DFT results

| Formula | Space group | Case | Theory | Remark | Result | observed |
|---|---|---|---|---|---|---|
| HfSi7C8 | Pm | neutral vacancy on the Si sublattice (site 2 of 7), 32-atom supercell, referenced to the pure elements | rVV10 | doubtful: it includes the strain energy of another functional's geometry | defect formation enthalpy ΔH_f 4.75 eV | - |
| ZrHfSiGeO8 | I-4 | - | revPBE | doubtful: it includes the strain energy of another functional's geometry | enthalpy of formation -2.64 eV atom⁻¹ | - |
| MgCdTiSnO6 | R3 | - | DFT (PBEsol) | - | ΔH_mix relative to Cd2TiSnO6 (R3) and Mg2TiSnO6 (R3) 6.033 meV per atom; harmonic average of the effective mass of holes over crystal directions 1.378 m0 | - |
| CuZr2 | C2/m | - | SevenNet-l3i5 (machine-learned potential) | doubtful: it relaxed to a cell whose proportions differ from the given one's by over 8% | enthalpy of formation -0.09 eV atom⁻¹ | CuZr2 (I4/mmm): formation enthalpy -33 kJ/mol (by calorimetry) |
| GaIn3Se3S | P3m1 | Br-on-Se substitution (site 2 of 3), ε_biaxial = -1.5%, strain plane (0001) in the ordered-cell basis, doping level 1/12 | revTPSS | doubtful: the moment doesn't fit the electron count, so bands are partly filled on this k-mesh | total magnetization of the cell 0.556 Bohr magnetons; largest single-site spin moment (m_max) 0.049 Bohr magnetons | - |
| MnP-type PtGe | Pnma | (100) surface, 11.4 Å film | DFT (PBEsol) | doubtful | average DOS within approximately ±0.2 eV of the Fermi level 0.307 states/eV per atom | - |
| ReNbSi | P31m | - | optB88-vdW | - | average DOS within approximately ±0.4 eV of the Fermi level 0.572 states/eV per atom | - |
| SnGe2STe2 | P3m1 | - | DFT (PBE) | - | volume 27.5 Å^3/atom | - |
| SnHfGe2O8 | I-4m2 | - | DFT (PBEsol) | - | enthalpy of formation -2.18 eV atom⁻¹ | - |
| GeSi5(11-20) | P3m1 | 5.8 Å slab, dangling bonds saturated with H | DFT (PBE) | - | calculated lowest direct band-gap energy E_dir 1.549 eV | - |
| AlTlPAs | R3m | Ti-on-Tl substitution (next to 1 As and 3 P), 1 in every 8 substituted | DFT (r2SCAN) | doubtful: it includes the strain energy of another functional's geometry | substitutional energy -1.33 eV | - |
| C49 zirconium disilicide(001) | - | 9.1-Å-thick slab | r²SCAN+rVV10 | doubtful | average DOS within approximately ±0.2 eV of the Fermi level 0.308 states/eV per atom | - |